Q: What does PET-OMAD-S (machine-learned potential) give for AlInGe2 (P4/mmm) (remark: doubtful: it relaxed to a cell whose proportions differ from the given one's by over 8%; without LO-TO splitting)?
A: The highest Γ-point phonon frequency is 220 cm-1.

Task: estimate the PET-OMat-S (machine-learned potential) result for ZnLiPd4Ca4 (C2/m).
Answer: Hill shear modulus 22.78 GPa, Hill Young's modulus EH 59.55 GPa, Hill-averaged Poisson ratio 0.307, aggregate compressional wave velocity VP 4.053 km/s, polycrystalline transverse sound velocity 2.140 km/s and θD from elastic constants 254.3 K

Task: estimate the r2SCAN meta-GGA result for HgPdTl2Cl6 (C2/m) (+1.5% shear strain between [001] and [010]).
Answer: theoretical bandgap energy 1.64 eV

Task: estimate the DFT (PBEsol) result for AcCsTeSe (R3m) (+1% uniaxial strain along [11-20], other dimensions held) (remark: without LO-TO splitting).
Answer: highest Γ-point phonon frequency 128 cm-1

Task: estimate the HSE06 hybrid DFT result for Au4SrP2 (R-3m).
Answer: wavenumber of the lowest-lying optical phonon at the Brillouin zone centre (negative if imaginary) -92.40 cm-1

Q: What does SOGGA give for WC-type niobium nitride (+2.4% shear strain between [11-20] and [0001]) (remark: without LO-TO splitting)?
A: The highest Γ-point phonon frequency is 576 cm-1.

Task: estimate the MS0 result for Al5Si (P-62m).
Answer: near-Fermi-level density of states (DOS, window half-width ≈ 0.2 eV) 0.448 states/eV per atom

Task: estimate the r²SCAN+SOC result for ErNaO2 (I41/amd).
Answer: magnetic moment per atom 0.74 Bohr magnetons per atom

Q: What does PET-OMat-S (machine-learned potential) give for Li2CdGeBr6 (R3)?
A: The B0 is 25 GPa.

Task: estimate the HSE06 hybrid DFT result for Ba2LaTaO6 (R-3).
Answer: theoretical Eg (direct) 5.276 eV

Q: What does revTPSS give for In2Au (Fm-3m) (+1.5% uniaxial strain along [110], other dimensions held)?
A: The theoretical bandgap energy is 0.00 eV.
As measured, unstrained In2Au (Fm-3m) has a band gap of 0 eV (a metal, no gap).

Task: estimate the CHGNet 0.3.0 (machine-learned potential) result for indium niobate (InNbO4) (P2/c) (at 8 GPa) (remark: without LO-TO splitting).
Answer: highest Γ-point phonon frequency 744 cm-1
As measured, InNbO4 (P2/c) at ambient pressure has a highest zone-centre phonon of 817 cm⁻¹ (powder, Raman spectroscopy).

Task: estimate the rev-vdW-DF2 result for ZnCo3 (P4/mmm).
Answer: atomic volume 11.2 Å3/atom

Task: estimate the DFT (PBEsol) result for RbK4AuAs2 (R-3m).
Answer: atomic volume 31.8 Å3/atom

Q: What does PBEsol on HSE06 bands + SOC give for InAlPAs (P3m1) (-3% uniaxial strain along [1-100]) (remark: doubtful)?
A: The electron mobility along the stress direction at 300 K is 116.1 cm² V⁻¹ s⁻¹.

Q: What does TM give for GaTi2O (R3m) (remark: doubtful: the cell isn't fully relaxed)?
A: The near-Fermi-level density of states (DOS, window half-width ≈ 0.2 eV) is 0.736 states/eV per atom and the mean Fermi velocity ⟨vF⟩ is 1.895 10⁵ m/s.